Q: What does DFT-PBEsol give for K₂BiNbO₆ [Fm3̄m]?
A: The volume is 13.5 Å3/atom.

Q: What does MACE-MPA-0 (machine-learned potential) give for Ga₄HfGeSi₂O₁₄ [Cm]?
A: The volume is 11.8 Å3/atom.

Task: estimate the MACE-MPA-0 (machine-learned potential) result for Mn₃Co₃Ni₄ [P4mm].
Answer: volume 11.5 Å3/atom

Q: What does optB88-vdW give for MoSSe [P3m1]?
A: The volume is 19.8 Å3/atom.

Q: What does DFT-PBE give for Mo5Ag [P2/m] (-1% uniaxial strain along [001])?
A: The volume is 16.1 Å3/atom.

Q: What does TPSS give for cubic ReO3 [Pm-3m] (+0.5% biaxial strain in the (110) plane)?
A: The volume is 13.7 Å3/atom.
When unstrained ReO3 (Pm-3m) is measured, the volume is 13.02 Å³/atom (diffraction).

Q: What does RPBE+D3 give for rutile-type SiO₂?
A: The volume is 8.1 Å3/atom.
When it is measured, the volume is 7.75 Å³/atom (diffraction).

Task: estimate the PET-OMat-S (machine-learned potential) result for Cu₂MnSn [Cmcm] (-2.25% (100) biaxial strain).
Answer: volume 14.7 Å3/atom
Experimentally, unstrained Cu2MnSn (Fm-3m) has a volume of 14.72 Å³/atom (diffraction).